RuCo2Al in Fm-3m
functional: r2SCAN
N(E) within ~0.2 eV of E_F: 0.296 states/eV per atom
avg. Fermi velocity v_F: 6.841 10⁵ m/s
spin polarization P close to the Fermi level: 22.46 %
Hill shear modulus: 102.3 GPa
VRH Young's modulus: 263.5 GPa
C11: 285.4 GPa

HgGaTeI in P3m1, atomically thin sheet, thickness of 3 layers
functional: rVV10
remark: doubtful
E_vac − E_CBM: 4.31 eV

zircon-type ScVO4, In(Sc), 1 out of 8
functional: HSE06
calculated maximum gap around the Fermi energy: 4.307 eV
calculated energy gap between occupied and unoccupied states: 4.307 eV
experiment: undoped ScVO4 (I41/amd): optical gap 3.49 eV (77 K, lowest band of the luminescence excitation spectrum)

Ag2ZnIn in I4/mmm
functional: PET-OMat-S (machine-learned potential)
remark: without LO-TO splitting
highest Γ-point phonon frequency: 136 cm-1

(11-20)-oriented RaO surface in P63/mmc, 7.8 Å thick film
functional: HSE06
ionisation energy: 2.62 eV

(010)-oriented AgMnO4 surface in P21/c, 12.5 Å thick film
functional: r2SCAN
ionisation energy: 6.57 eV

CrPt6In in P4/mmm, Cu substituting for Cr, 1 in 4
functional: r2SCAN
ΔE_sub: 0.89 eV

SnGe2 in Cmcm, (001) surface, 10.3 Å film, hydrogen-capped
functional: r2SCAN
centre-to-centre vertical distance between the film's highest and lowest atoms other than hydrogen: 8.146 Å
shortest distance between non-H atoms: 2.456 Å

MnTa2S6 in C2/m, sheet, 1 layer
functional: r2SCAN+D3(BJ)
N(E) within ~0.2 eV of E_F: 0.292 states/eV per atom
spin polarization P close to the Fermi level: -56.87 %
highest spin magnetic moment among all atomic sites: 2.010 μB

LuFe2Si2 in I4/mmm
functional: HSE06
calculated E_g: 0.00 eV

Sc4InGa2N7 in I4mm, O(N) (site 5 of 7), dopant: O, 14.3%
functional: r2SCAN
a-axis lattice constant: 3.176 Å
cell parameter along the c axis: 31.37 Å
average distance from the dopant site to its 6 nearest neighbors: 2.324 Å
relative change in volume per atom: 1.193 %

(100)-oriented AuSn4Sb2 surface in C2/m, 17.8 Å thick film
functional: MVS
remark: doubtful
N(E) within ~0.2 eV of E_F: 0.409 states/eV per atom